formula & symmetry & case & method & result & experiment \\
\hline
Ga4TeSeS2 & P3m1 & +1.6% biaxial strain in the (0001) plane & GW (G0W0@PBE) & theoretical energy gap 1.20 eV & - \\
alpha-PbO & P4/nmm & - & LDA & mean atomic volume 18.8 Å3/atom & volume = 19.88 Å³/atom (300 K, diffraction) \\